Computed values

[DFT-PBEsol] W-Ag compound W3Ag (P2/m), uniaxially strained by -3% along [010]: density of states within about 0.2 eV of the Fermi level = 0.621 states/eV per atom
[DFT-r2SCAN] Li2CdTa2O7 (lithium cadmium tantalum oxide) (I4/mmm): density = 7.130 g/cm³, mean distance to the nearest neighbour = 2.025 Å, lattice constant a = 3.930 Å, lattice constant c = 18.10 Å, mean distance from the Cd site to its 12 nearest neighbours = 2.723 Å
[PET-OMat-S (machine-learned potential)] PbSi5C4Ge2 (Pmm2) (remark: without LO-TO splitting): highest zone-center phonon = 685 cm-1
[DFT-PBEsol] Ag-Cu-Al compound Ag2CuAl (P3m1), uniaxially strained by -0.8% along [11-20] (remark: doubtful): mean Fermi velocity = 9.310 10⁵ m/s
[DFT-PBE] Lu2Si3N4O3 (P-42_1m): electron effective mass = 0.47 m_e
[DFT-PBEsol] cubic SrMoO3 (Pm-3m), keeping the BaMoO3 lattice: Poisson's ratio (Hill average) = 0.304, longitudinal speed of sound in a polycrystal = 6.679 km/s, transverse speed of sound in a polycrystal = 3.544 km/s, elastic Debye temperature = 502.7 K [measured: unstrained SrMoO3 (Pm-3m): Debye temperature 510 K (polycrystal, 89% dense, from elastic constants, ultrasonic pulse-echo sound speeds)]
[WC] YCl3 (yttrium chloride), isolated sheet (remark: doubtful: it includes the strain energy of another functional's geometry): formation energy = -2.4 eV/atom
[MACE-MPA-0+D3(BJ) (machine-learned potential)] TiSnS2Se2 (P3m1): lowest optical phonon at the zone centre (negative if imaginary) = 19.94 cm⁻¹
[PBE+D3(BJ)] alpha-SnO (P4/nmm), biaxial ε∥ = -1.6%, (001) plane: density of states within about 0.2 eV of the Fermi level = 0.059 states/eV per atom, energy relative to the unstrained cell = 5.234 meV/atom, mean in-plane stress, positive in tension = -2.807 GPa
[LAK] CrTi4NbN6 (chromium titanium niobium nitride) (P-3m1): magnetic moment = 0.2 μB/atom
[SevenNet-0 (machine-learned potential)] TiCoSi (titanium cobalt silicide) (P-62m), biaxial ε∥ = +0.5%, (0001) plane: lowest optical phonon at the zone centre (negative if imaginary) = 104.6 cm⁻¹
[MACE-MPA-0 (machine-learned potential)] In5AlP4As2 (Cm): formation energy = -0.3 eV/atom
[DFT-PBEsol] Fe-Co-Pt-Pd compound Fe9CoPtPd (Pm), uniaxially strained by -1.6% along [001]: lattice constant a = 5.011 Å, lattice constant b = 4.068 Å, lattice constant c = 7.029 Å, density = 10.00 g/cm³, mean distance to the nearest neighbour = 2.449 Å, shortest distance from Pd to its first shell of neighbours = 2.472 Å
[DFT-PBE] TiSnS4 (titanium tin sulfide), isolated sheet, keeping the HfSnS4 lattice: electron affinity = 6.3 eV
[DFT-PBE] FeNiO2 (P3m1), -3.6% biaxial strain in the (0001) plane, other dimensions held: largest spin moment on one atom = 3.562 μB, mean in-plane stress, positive in tension = -15.46 GPa
[DFT-PBEsol] Rb2AgI3 (rubidium silver iodide) (P-3m1): electron effective mass = 0.28 m_e